According to GLLB-SC, Ga2Al7P3As6 in Cm (-4.5% strain applied along the [100] axis) has an electron effective mass of 0.36 m_e.

According to PBE, ilmenite NbLiO3 has a volume of 11.5 Å³/atom. Experimentally, it has a volume of 11.26 Å³/atom (diffraction).